compound  symmetry  lab value  method  remark  heat of formation [eV/atom]
L10 NiZn  P4/mmm  -  DFT (r2SCAN)  doubtful: it includes the strain energy of another functional's geometry  -0.25
LiCuO  I4/mmm  formation enthalpy -391.9 kJ/mol (powder, 298 K, oxide melt drop solution calorimetry)  SevenNet-l3i5 (machine-learned potential)  -  -1.20